At the CAM-B3LYP level, orthorhombic strontium zirconate (space group Pnma, No. 62) shows a calculated minimum direct band gap of 8.597 eV. At the evGW@r2SCAN level, Na2CO3 (space group P63/mmc) (-1.5% biaxial strain in the (0001) plane, other dimensions held) shows a calculated minimum direct band gap of 7.272 eV. At the HSE06 level, strontium titanate (space group Amm2, No. 38) shows a calculated minimum direct band gap of 3.834 eV. In experiments on SrTiO3 (Pm-3m), the smallest direct gap is 3.74 eV (photoelectrolysis quantum efficiency). According to RS-DDH, MgCd5S6 (space group C222) has a calculated minimum direct band gap of 2.676 eV. According to HSE06+D3(BJ), sulfur (space group Pnnm, No. 58) (under biaxial strain of +1.5% in the (001) plane) has a calculated minimum direct band gap of 3.451 eV. According to PBEsol, enstatite (magnesium metasilicate) (under +3% shear between [010] and [001]) has a calculated minimum direct band gap of 4.731 eV. When unstrained MgSiO3 (enstatite, Pbca) is measured, the band gap is 8.8 eV (300 K, normal-incidence specular reflectance). At the HSE06 level, InGaS<sub>3</sub> (space group P6<sub>1</sub>, No. 169) (at a pressure of 1.5 GPa) shows a calculated minimum direct band gap of 3.340 eV. Experimentally, InGaS3 (P61) at ambient pressure has a band gap of 2.73 eV (imaging spectroscopic ellipsometry). At the HSE06+D3(BJ) level, ruthenium tetroxide (space group C2/c, No. 15) (under biaxial strain of +2% in the (001) plane) shows a calculated minimum direct band gap of 3.586 eV. At the LDA level, Ba<sub>5</sub>Hf<sub>4</sub>S<sub>13</sub> (space group I4/mmm, No. 139) shows a calculated minimum direct band gap of 0.753 eV. At the HLE17 level, sulfuryl chloride (space group Fdd2, No. 43) (at a pressure of 1 GPa) shows a calculated minimum direct band gap of 4.484 eV. According to HISS, C8H16N2O8S2 (space group P-1) has a calculated minimum direct band gap of 5.443 eV. According to HSE06, BaScCuSe<sub>3</sub> (space group Cmcm, No. 63) (+3% axial strain in the [100] direction) has a calculated minimum direct band gap of 1.912 eV.